Computed values

We ran DFT-r2SCAN on sodium yttrium oxide (NaYO₂) [R3̄m, No. 166] and found that its r2SCAN electronic dielectric constant is 3.35. We ran DFT-r2SCAN on orthorhombic lithium magnesium nitride and found that its r2SCAN electronic dielectric constant is 4.57. We ran DFT-r2SCAN on AgMgCdInTe₄ [I4̄, No. 82] and found that its r2SCAN electronic dielectric constant is 7.41. When NaTa₃O₈ [Ibam, No. 72] is calculated with DFT-r2SCAN, the r2SCAN electronic dielectric constant is 5.18. When ZnIn₂SnO₆ [R3, No. 146] is calculated with DFT-r2SCAN, the r2SCAN electronic dielectric constant is 4.37. We ran DFT-r2SCAN on inverse spinel Zn2SnO4 [Imma] and found that its r2SCAN electronic dielectric constant is 4.06. In the lab, Zn2SnO4 (Fd-3m) shows an electronic permittivity of 4.13 (film, optical reflectance). When Zn₃WN₄ [Pmn2₁, No. 31] is calculated with DFT-r2SCAN, the r2SCAN electronic dielectric constant is 6.35. When CsCuZrSe₃ [Cmcm, No. 63] is calculated with DFT-r2SCAN, the r2SCAN electronic dielectric constant is 8.31. When Li₂BaTe₂ [Pnma, No. 62] is calculated with DFT-r2SCAN, the r2SCAN electronic dielectric constant is 5.50. When silver thioarsenate (Ag₃AsS₄) [Pmn2₁, No. 31] is calculated with DFT-r2SCAN, the r2SCAN electronic dielectric constant is 7.45. We ran DFT-r2SCAN on SrSmAlO₄ [I4mm, No. 107] and found that its r2SCAN electronic dielectric constant is 3.92. When Ga₇AlP₈ [F4̄3m, No. 216] is calculated with DFT-r2SCAN, the r2SCAN electronic dielectric constant is 9.10. When defect chalcopyrite cadmium indium telluride is calculated with DFT-r2SCAN, the r2SCAN electronic dielectric constant is 8.45. When Rb₂Pb₂Se₃ [P2₁/c, No. 14] is calculated with DFT-r2SCAN, the r2SCAN electronic dielectric constant is 6.41. We ran DFT-r2SCAN on Ge₈Si₁₅CS₄₈ [P1, No. 1] and found that its r2SCAN electronic dielectric constant is 5.29. When Sr₃AlSb₃ [Cmce, No. 64] is calculated with DFT-r2SCAN, the r2SCAN electronic dielectric constant is 9.01. When AgPtO₂ [P2/m, No. 10] is calculated with DFT-r2SCAN, the r2SCAN electronic dielectric constant is 9.12. We ran DFT-r2SCAN on LiAlTiO4 [Imma] and found that its r2SCAN electronic dielectric constant is 3.93. We ran DFT-r2SCAN on BaInAlSe₄ [P4/nbm, No. 125] and found that its r2SCAN electronic dielectric constant is 5.22. We ran DFT-r2SCAN on Ba₃ZnSb₂O₉ [P6₃/mmc, No. 194] and found that its r2SCAN electronic dielectric constant is 3.96. We ran DFT-r2SCAN on In₄(P₂S₆)₃ [P2₁/c, No. 14] and found that its r2SCAN electronic dielectric constant is 5.83. We ran DFT-r2SCAN on NaAg2CuTe2 [C2/m] and found that its r2SCAN electronic dielectric constant is 10.43. When AgCd₂InS₄ [Cm, No. 8] is calculated with DFT-r2SCAN, the r2SCAN electronic dielectric constant is 6.14. We ran DFT-r2SCAN on SrCu₂GeSe₄ [Ama2, No. 40] and found that its r2SCAN electronic dielectric constant is 8.22.